HfCo3BeB (space group P6/mmm, No. 191) by r2SCAN → bulk modulus 224 GPa
LuNi2Si2 (space group I4/mmm, No. 139) by r2SCAN → bulk modulus 153 GPa
CZTS (Cu2ZnSnS4) (space group Pm, No. 6) by r2SCAN → bulk modulus 70 GPa; vs measured: Cu2ZnSnS4 (ordered kesterite, I-4): bulk modulus 74 GPa (300 K, high-pressure powder XRD)
EuSiN2 (space group P2_1/c, No. 14) by r2SCAN → bulk modulus 112 GPa
HfBeSi (space group P6_3/mmc, No. 194) by PBE → bulk modulus 146 GPa
Rb2LiVO4 (space group Cmc2_1, No. 36) by r2SCAN+rVV10 → bulk modulus 42 GPa
CaTa2O4 (space group Pnnm, No. 58) by r2SCAN → bulk modulus 174 GPa
TlCa2SbTe4 (space group R3m) by r2SCAN → bulk modulus 28 GPa